DFT results

Formula, Symmetry, Case, Theory, Remark, Result, experiment
BaV2O6, C2/m, -, PBEsol, -, formation energy -2.62 eV/atom, "BaV2O6 (C222): formation enthalpy -2280 kJ/mol (298 K, thermochemical tables)"
Cu2InAlS2Se2, C2, "(100) surface, 5.5 Å film", r2SCAN, -, surface energy per unit area 0.84 J/m2, -
Pb2Sn4TeSSe4, Cmmm, -, WC, doubtful: it includes the strain energy of another functional's geometry, ΔE_mix vs. I4/mmm PbSn2SSe2 and I4/mmm PbSn2TeSe2 11.93 meV atom⁻¹, -
Cd4SnSe5, I4/mmm, "(110) surface, 11.4 Å film", PBEsol, -, surface energy per unit area 0.28 J/m2, -
MnCo3Ga4(110), P4/mmm, 3.9-Å-thick slab, HSEsol, -, density of states within about 0.2 eV of the Fermi energy 0.219 states/eV per atom; degree of spin polarisation around E_F 3.84 %; largest on-site spin moment 4.148 μB, -
ZrCoSi, P4/nmm, "As dopant on a Si site, 1/8 substitution", LDA, doubtful: it includes the strain energy of another functional's geometry, substitution energy -0.33 eV, -
SrMgNiGa, R3m, "Ba substituting for Sr, 1 in 8", GAM, doubtful: it includes the strain energy of another functional's geometry, substitution energy 0.15 eV, -
Ti3Al, I4/mmm, -, PET-MAD-S 1.6 (machine-learned potential), -, formation energy -0.24 eV/atom, Ti3Al (P63/mmc): formation enthalpy -96 kJ/mol